Formula	Symmetry	System	expt.	Method	Volume [Å³/atom]
La4Pt2Pd2As3P	C2	+1% biaxial strain in the (001) plane	-	DFT (PBEsol)	22
Mn2B	I4/mcm, No. 140	+3% (001) biaxial strain	unstrained Mn2B (I4/mcm): volume 9.29 Å³/atom (diffraction)	vdW-DF2	9